Formula & Space group & System & Functional & Remark & Result & measured \\
\hline
CaMg₂As₂ & No. 164 & -0.8% isotropic strain within the (0001) plane & PET-OMat-S+D3(BJ) (machine-learned potential) & - & lowest zone-center optical phonon frequency (negative if imaginary) 114.3 1/cm & - \\
Ga₂B₂N₃As & No. 25 & - & HSE06@PBE & - & calculated smallest direct gap 2.473 eV & - \\
ScPb₂TaO₆ & No. 123 & relaxed from P4/mmm & r2SCAN & - & length of lattice vector a 4.056 angstrom; length of lattice vector c 8.197 angstrom; crystal density 9.065 g/cm3; average distance from each atom to its closest neighbor 2.145 angstrom; d_min(Pb–any atom) 2.713 angstrom & - \\
Ga2AlP3 & Cc & +2.25% uniaxial strain along [001] & PBE+D3 & - & calculated band gap 1.50 eV & - \\
Hf2S3Se & P3m1 & at 4 GPa & GW (G₀W₀@PBE) & - & calculated band gap 0.89 eV & - \\
sodium hydroxide & No. 160 & [0001]–[112̄0] shear strain: +0.75% & PBEsol & doubtful & directionally averaged hole effective mass (harmonic mean) 1.363 m0 & - \\
Li₂ScTaIr₄ & No. 166 & - & PBEsol & - & mean density of states in a window of roughly ±0.2 eV centred on E_F 0.449 states/eV per atom & - \\
TaCr₂ & No. 194 & - & PBEsol & - & mean density of states in a window of roughly ±0.4 eV centred on E_F 0.950 states/eV per atom & - \\
Nb₇V & No. 10 & +2.4% [010] uniaxial strain & PBEsol & - & length of lattice vector a 2.789 angstrom; lattice parameter b 9.314 angstrom; length of lattice vector c 5.331 angstrom; crystal density 8.567 g/cm3; average distance from each atom to its closest neighbor 2.743 angstrom; shortest Nb–neighbor distance in the first coordination shell 2.725 angstrom & - \\
TaRuRhCo & No. 47 & +1.5% [010] uniaxial strain & PET-OMat-S (machine-learned potential) & - & elastic strain energy 1.785 meV/atom; uniaxial tensile stress (negative in compression) 2.795 GPa & - \\
Ba₂ZrSnO₆ & No. 225 & - & HSEsol & - & calculated band gap 5.90 eV & BaZr0.5Sn0.5O3 (alloy, Pm-3m): band gap 4.2 eV (UV-vis diffuse reflectance at room temperature) \\
In2SeS & P3m1 & at 4.5 GPa & PBE+D3(BJ) & - & volume per atom 24.8 Å^3/atom & - \\